Computed values

DFT-HSE06 gives Pb6STe5 (C2/m) a V/N of 33.1 Å^3/atom.
PET-OMat-S (machine-learned potential) predicts that Ti4Nb2Ni9 (Cm) has a V/N of 13.1 Å^3/atom.
MEAM (force field) predicts that V2Pd3 (Cmcm, No. 63) has a V/N of 14.4 Å^3/atom.
PET-OMat-S (machine-learned potential) predicts that PtRh2CoAl4 (C2/m, No. 12) has a V/N of 13.4 Å^3/atom.
DFT-r2SCAN gives sodium peroxide (Immm, No. 71) a V/N of 12.9 Å^3/atom. When NaO (P-62m) is measured, the volume is 12.48 Å³/atom (diffraction).
DFT-r2SCAN predicts that MnFeNiGa (F-43m, No. 216) has a V/N of 11.7 Å^3/atom.
DFT (LDA) gives OsRh4 (C2/m, No. 12) a V/N of 13.4 Å^3/atom.
DFT-r2SCAN predicts that Sc2Au4ZnGa (R-3m, No. 166) has a V/N of 17.5 Å^3/atom.
vdW-DF3-opt2 gives Mg2AlNb6C3 (Cm, No. 8) a V/N of 15.3 Å^3/atom.
DFT-PBEsol gives BaAs3 (P21/c, No. 14) a V/N of 27.7 Å^3/atom.
MACE-MPA-0+D3(BJ) (machine-learned potential) predicts that double perovskite La2NiTiO6 has a V/N of 12.2 Å^3/atom.
DFT-PBEsol predicts that WRuNi2 (I4/mmm, No. 139) has a V/N of 12.4 Å^3/atom.
DFT-r2SCAN predicts that Cu3N (Pm-3m) has a V/N of 13.7 Å^3/atom. In the lab, Cu3N (Pm-3m) shows a volume of 13.87 Å³/atom (diffraction).
MACE-MPA-0 (machine-learned potential) gives Ti3NbCo2 (P4/mmm, No. 123) a V/N of 14.7 Å^3/atom.
r2SCAN+rVV10 predicts that Mo2C (I4/mcm) has a V/N of 11.6 Å^3/atom.
PET-OMat-S (machine-learned potential) predicts that Co3AgCu3 (R3m) has a V/N of 12.3 Å^3/atom.